First-principles data

| Formula | Space group | experimental value | Theory | Volume [Å³ per atom] |
|---|---|---|---|---|
| Ruddlesden-Popper Sr2TiO4 | I4/mmm | volume 13.58 Å³/atom (diffraction) | hybrid DFT (HSE06) | 13.5 |
| Sr2TeF2 | No. 164 | - | DFT (r2SCAN) | 24.5 |
| RuMgPrSrO6 | No. 7 | - | r²SCAN+rVV10 | 12.0 |
| Mg3NF3 | Pm-3m | volume 10.71 Å³/atom (diffraction) | DFT (r2SCAN) | 10.6 |
| ScLiCs2Cl6 | No. 166 | volume 27.66 Å³/atom (diffraction) | DFT (r2SCAN) | 27.8 |
| Na5IO6 | C2/m | - | DFT (r2SCAN) | 12.2 |
| NiAs-type MnAs | - | MnAs (Pnma): volume 16.73 Å³/atom (diffraction) | DFT (r2SCAN) | 17.4 |
| LiBaBO3 | P21/c | volume 12.03 Å³/atom (diffraction) | DFT (r2SCAN) | 12.6 |
| Cu2Sb-type MnAlGe | P4/nmm | volume 15.15 Å³/atom (diffraction) | DFT (r2SCAN) | 14.8 |
| HfLi2Se3 | No. 12 | - | r²SCAN+rVV10 | 20.2 |
| Ni5Co | No. 123 | - | DFT (r2SCAN) | 10.5 |
| BaPt2As2 | I4/mmm | - | DFT (r2SCAN) | 21.0 |
| orthorhombic NiYO3 perovskite | - | - | DFT (r2SCAN) | 10.5 |
| NbPtGe | Pnma | - | DFT (r2SCAN) | 16.0 |
| ZnK2Te2 | No. 115 | - | r²SCAN+rVV10 | 32.5 |
| BeK2S2 | No. 72 | - | r²SCAN+rVV10 | 23.1 |
| KTi3Bi5 | P6/mmm | - | r²SCAN+rVV10 | 29.1 |
| Li5Mn6O12 | P1 | - | hybrid DFT (HSE06) | 9.5 |
| RbCuO2 | Cmcm | volume 19.50 Å³/atom (diffraction) | DFT (r2SCAN) | 19.5 |
| Zn3Nb3N | No. 227 | - | DFT (r2SCAN) | 14.0 |
| Ni3Ba2N2 | No. 41 | - | DFT (r2SCAN) | 19.3 |
| GaPdSr2 | No. 160 | - | r²SCAN+rVV10 | 33.3 |
| MoTe2O7 | No. 14 | volume 14.51 Å³/atom (diffraction) | DFT (r2SCAN) | 15.0 |
| K2CuCl4·2H2O | No. 136 | volume 17.06 Å³/atom (diffraction) | r²SCAN+rVV10 | 16.2 |
| MgMnN2 | R-3m | - | DFT (r2SCAN) | 9.1 |
| AuYS2 | No. 166 | - | hybrid DFT (HSE06) | 26.9 |
| KPF6 | No. 148 | KPF6 (Pa-3): volume 14.32 Å³/atom (diffraction) | DFT (r2SCAN) | 12.9 |
| CrO2 | No. 62 | CrO2 (P42/mnm): volume 9.50 Å³/atom (diffraction) | r²SCAN+U | 10.4 |
| Al4CoFe2 | No. 139 | - | DFT (r2SCAN) | 13.5 |
| Mg2CaAs2 | No. 164 | volume 23.26 Å³/atom (diffraction) | hybrid DFT (HSE06) | 23.3 |
| SOF9P | No. 62 | - | r²SCAN+rVV10 | 12.3 |
| C2ONCl | P-1 | - | rev-vdW-DF2 | 17.6 |